Calculated properties

Q: What does r2SCAN meta-GGA give for cubic perovskite O3PbZr (started as Pm-3m)?
A: The calculated E_g^dir is 2.856 eV.

In experiments on Al2Au (Fm-3m) at ambient pressure, the melting point is 1333 K.
Q: What does GGA-PBEsol give for fluorite-type Al2Au (at 3 GPa)?
A: The average DOS within approximately ±0.2 eV of the Fermi level is 0.297 states/eV per atom, the Fermi-surface average of v_F is 10.96 10⁵ m/s and the temperature of fusion (T_fus) is 1208 K.

Q: What does r2SCAN meta-GGA give for CPd4 (No. 221)?
A: The DOS at the Fermi level is 0.678 states/eV per atom.

Task: estimate the SCAN result for ordered In0.5Al0.5Sb (No. 160) (+1.5% biaxial strain in the (0001) plane).
Answer: V/N 32.6 Å^3/atom

Task: estimate the PET-OMat-S (machine-learned potential) result for O3-NaScO2 (R-3m) (remark: without LO-TO splitting).
Answer: highest phonon wavenumber at q = 0 (without LO–TO splitting) 515 cm^-1

Q: What does GGA-PBEsol give for Mn (Im-3m) (at 6 GPa) (remark: doubtful)?
A: The net spin moment is 0.60 μB per atom.

Q: What does GGA-PBE give for ordered GaP0.5Sb0.5 (No. 156) (-1% biaxial strain in the (0001) plane)?
A: The V/N is 24.8 Å^3/atom.

Q: What does GGA-PBE give for a sheet of Bi2Sb2SeTe5 (remark: doubtful)?
A: The CBM depth below vacuum is 4.44 eV.

Q: What does LAK give for AuCuSn2 (No. 164)?
A: The average DOS within approximately ±0.2 eV of the Fermi level is 0.290 states/eV per atom and the Fermi-surface average of v_F is 12.15 10⁵ m/s.

Q: What does PET-OMat-S (machine-learned potential) give for ordered In1.5Ga0.5SbBi (No. 8) (remark: without LO-TO splitting)?
A: The highest phonon wavenumber at q = 0 (without LO–TO splitting) is 183 cm^-1.

Q: What does GGA-PBEsol give for TaNbP2 (Imm2) (+1.5% uniaxial strain along [010])?
A: The V/N is 15.6 Å^3/atom.

Task: estimate the GGA-PBE result for O9TeW2 (No. 65) (-1.2% uniaxial strain along [100]) (remark: doubtful).
Answer: average electron effective mass 0.26 m₀

Task: estimate the MACE-MPA-0 (machine-learned potential) result for AlLa5O9 (No. 146) (remark: without LO-TO splitting).
Answer: highest phonon wavenumber at q = 0 (without LO–TO splitting) 632 cm^-1

Task: estimate the MACE-MPA-0 (machine-learned potential) result for zinc-blende CdO (+1% biaxial strain in the (110) plane).
Answer: energy relative to the unstrained structure 1.180 meV/atom and mean biaxial stress (tension positive) 1.123 GPa

Task: estimate the SCAN result for In2LaO6Sc (No. 164).
Answer: calculated E_g^dir 2.550 eV

Q: What does rev-vdW-DF2 give for GeBi4Te7 (P-3m1) (-1% uniaxial strain along [0001])?
A: The V/N is 33.2 Å^3/atom.

Task: estimate the DFT-LDA result for ordered Zr0.25Ti0.75O2 (No. 1).
Answer: calculated E_g^dir 2.575 eV

Task: estimate the rigid-ion Morse (force field) result for Ge2O6Ti (No. 21).
Answer: V/N 17.8 Å^3/atom

Q: What does Stillinger-Weber (force field) give for Zn6SeTe5 (P3m1)?
A: The V/N is 27.4 Å^3/atom.

Task: estimate the WC result for BaSrPb2O6 (Imm2).
Answer: average electron effective mass 0.44 m₀

Q: What does MACE-MPA-0 (machine-learned potential) give for LuTiTeO6 (P312)?
A: The G_Hill is 64.72 GPa, the VRH Young's modulus is 169.6 GPa, the C11 is 250.4 GPa, the C12 is 119.7 GPa, the C13 is 113.6 GPa and the C33 is 172.1 GPa.

Task: estimate the GGA-PBE result for Cu3F7Na (No. 15) (-4.5% biaxial strain in the (010) plane, other dimensions held) (remark: doubtful).
Answer: mean biaxial stress (tension positive) -8.937 GPa

Q: What does GGA-PBE give for ordered CdSe0.5Te0.5 (No. 156) (+3% biaxial strain in the (0001) plane)?
A: The strain perpendicular to the (0001) plane is -2.250 %.

Q: What does GGA-PBE give for GeHfO4 (No. 65) (remark: without LO-TO splitting)?
A: The highest phonon wavenumber at q = 0 (without LO–TO splitting) is 774 cm^-1.

Task: estimate the r2SCAN meta-GGA result for polar orthorhombic O2Zr (remark: doubtful).
Answer: average electron effective mass 1.90 m₀

Task: estimate the GGA-PBE result for Cl4Li2Mn (No. 69).
Answer: enthalpy of formation -1.52 eV atom⁻¹

Task: estimate the DFT-LDA result for Hf3Nb3CrN7 (Cm) (-1.5% biaxial strain in the (010) plane).
Answer: average DOS within approximately ±0.4 eV of the Fermi level 0.315 states/eV per atom, energy relative to the unstrained structure 8.591 meV/atom and mean biaxial stress (tension positive) -8.826 GPa

Task: estimate the GGA-PBE result for AsPRu (No. 31).
Answer: θ_D from the mean sound velocity 533.2 K

Q: What does PW91 give for HfTiGe2 (Pmma) (+1.5% biaxial strain in the (001) plane)?
A: The average DOS within approximately ±0.2 eV of the Fermi level is 0.512 states/eV per atom.

Task: estimate the PBEsol+D3(BJ) result for Al2AsInSb2 (No. 156) (remark: doubtful: the gap is so narrow that the bands may be inverted).
Answer: average electron effective mass 0.03 m₀

Task: estimate the GW (G0W0 from PBE) result for AlB2N2P (Cm).
Answer: calculated energy gap 2.40 eV

Task: estimate the GGA-PBE result for LaYAl2O6 (R32) (+1.5% biaxial strain in the (10-10) plane) (remark: doubtful: the cells may differ in a second way, such as a distortion that only some of them made, so their differences needn't come from the stated change).
Answer: calculated energy gap 4.26 eV